Simulation summary

Task: estimate the SCAN result for tetragonal CaPd₂As₂ (I4/mmm).
Answer: DOS within ~0.2 eV of EF 0.362 states/eV per atom

Q: What does r2SCAN+SOC give for tetragonal CuTlTe₂ (I4̄2d)?
A: The volume is 31 A^3/atom.

Task: estimate the TASK result for monoclinic Li₃H₃I₂ClBr₃ (Cm).
Answer: calculated band gap 5.3 eV

Q: What does PET-MAD-S 1.6 (machine-learned potential) give for monoclinic Pt₂AgAu (P2/m) (+1% biaxial strain parallel to (001))?
A: The strain energy Es is 3.083 meV per atom and the average in-plane stress (σxx + σyy)/2 (tensile > 0) is 2.912 GPa.

Q: What does r²SCAN give for rhombohedral Zr₂AgAl₃ (R3̄m)?
A: The e-ph resistivity at 300 K (I ∥ ab) is 40.82 μΩ·cm, the ρph(300 K) along c is 42.38 μΩ·cm and the electron mean free path λ (300 K) is 5.338 nm.

Q: What does r²SCAN give for NiAu5Pd2 (C222)?
A: The formation enthalpy is 0.0 eV per atom.

Q: What does MACE-MPA-0 (machine-learned potential) give for orthorhombic Sn₄N (Cmmm)?
A: The volume is 23 A^3/atom.

Task: estimate the HSE result for tetragonal PrAgO (P4/nmm).
Answer: volume 21 A^3/atom

Q: What does GGA-PBEsol give for Cu2MoBr6 (R-3)?
A: The total magnetic moment per atom is 0.2 μB/atom.

Task: estimate the r2SCAN-L result for tetragonal ordered InP₀.₄As₀.₆ (I4̄m2).
Answer: volume 28 A^3/atom

Q: What does HSEsol+SOC give for double perovskite tricalcium tungstate (+2.4% biaxial strain parallel to (100))?
A: The min. optical phonon freq. at Γ (imag. as negative) is 74.48 1/cm.

Q: What does GGA-PBEsol give for rhombohedral potassium hexafluoroarsenate (R3̄)?
A: The bulk modulus B is 3 GPa.

Q: What does r2SCAN+rVV10 give for rhombohedral SnAsS₃ (R3̄)?
A: The formation enthalpy is -0.2 eV per atom.

Q: What does r²SCAN give for Mg3Hf2TiIr3Al3 (Imm2) (+1.5% biaxial strain in the (001) plane)?
A: The volume is 16 A^3/atom.

Task: estimate the SevenNet-l3i5 (machine-learned potential) result for hexagonal InGaO₃ (P6₃/mmc) (under 3 GPa pressure) (remark: without LO-TO splitting).
Answer: ω_max(Γ) 639 1/cm

Q: What does rVV10 give for trigonal TiNbSe₄ (P3̄m1) (remark: without LO-TO splitting)?
A: The ω_max(Γ) is 296 1/cm.

Q: What does SevenNet-l3i5 (machine-learned potential) give for Ta3B4 (Immm)?
A: The volume is 10 A^3/atom.
In the lab, Ta3B4 (Immm) shows a volume of 10.30 Å³/atom (diffraction).

Task: estimate the rVV10 result for monoclinic HfSnSe₂Te₂ (C2/m) (+2% biaxial strain parallel to (100)).
Answer: DOS within ~0.2 eV of EF 0.455 states/eV per atom, strain energy Es 4.525 meV per atom and average in-plane stress (σxx + σyy)/2 (tensile > 0) 1.218 GPa

Q: What does GGA-PBEsol give for orthorhombic ScCuSe₂ (Pnma) (remark: doubtful)?
A: The mean electronic dielectric constant ε∞ is 12.35, the isotropic average of the lattice thermal conductivity tensor at 300 K is 1.782 W/m-K, the orientation-averaged phonon thermal conductivity at 300 K for isotopically pure material is 1.789 W/m-K and the zero-frequency electronic refractive index (directional average) is 3.514.

Q: What does r²SCAN give for tetragonal Cd₂SnSiAs₄ (I4̄2m)?
A: The formation enthalpy is -0.2 eV per atom.

Q: What does HSE give for cubic TaFeAuAl (F4̄3m) (remark: not the ground state)?
A: The formation enthalpy is -0.1 eV per atom.

Task: estimate the BEEF-vdW result for tetragonal RhPdZnGa (P4mm) (remark: doubtful).
Answer: Drude ħω_p (c-axis component) 4.442 eV

Q: What does r²SCAN give for rhombohedral ordered Sn₀.₂₅Si₀.₇₅ (R3m) (remark: doubtful)?
A: The c-axis component of the lattice thermal conductivity tensor at 300 K is 39.03 W/m-K.

Q: What does r²SCAN give for aluminum antimonide ((110) plane strained biaxially by +2.4%, remaining dimensions unchanged)?
A: The average nearest-neighbor distance is 2.710 Å, the minimum distance from Sb to its nearest neighbors is 2.710 Å and the d_max from Sb to its first coordination shell is 2.731 Å.

Q: What does PET-OMAD-S (machine-learned potential) give for ScBiS3 (R3c) (remark: without LO-TO splitting)?
A: The ω_max(Γ) is 330 1/cm.

Task: estimate the r²SCAN result for cubic TiCu₃ (Pm3̄m) (using the TiPd₃ cell parameters) (remark: without LO-TO splitting).
Answer: ω_max(Γ) 191 1/cm

Q: What does AM05 give for MgScGe2 (P4/mmm) (remark: without LO-TO splitting)?
A: The ω_max(Γ) is 277 1/cm.

Task: estimate the r2SCAN+D3(BJ) result for monoclinic IrClBr₃ (Cc).
Answer: volumetric mass density 5.893 g/cm³, average nearest-neighbor distance 2.389 Å, a-axis lattice constant 7.199 Å, unit cell dimension b 14.15 Å, lattice constant c 6.293 Å and lattice parameter β (conventional cell) 124.7 degrees

Q: What does MACE-MPA-0 (machine-learned potential) give for trigonal Ga₄B₂PSb₅ (P3m1)?
A: The G_VRH is 27.99 GPa, the Hill Young's modulus EH is 72.88 GPa, the elastic stiffness c11 is 96.41 GPa, the elastic stiffness c12 is 38.39 GPa, the elastic stiffness c13 is 39.75 GPa and the elastic stiffness c33 is 127.5 GPa.

Task: estimate the HSE06+D3(BJ) result for monoclinic ZnN₂F₂ (C2/m) (under 0.5 GPa pressure) (remark: without LO-TO splitting).
Answer: ω_max(Γ) 2484 1/cm

Q: What does vdW-DF2 give for NbWAl (Cmcm)?
A: The volume is 17 A^3/atom.

Q: What does HSE give for tetragonal CsRbGeBr₄ (I4mm)?
A: The calculated minimum direct band gap is 1.714 eV.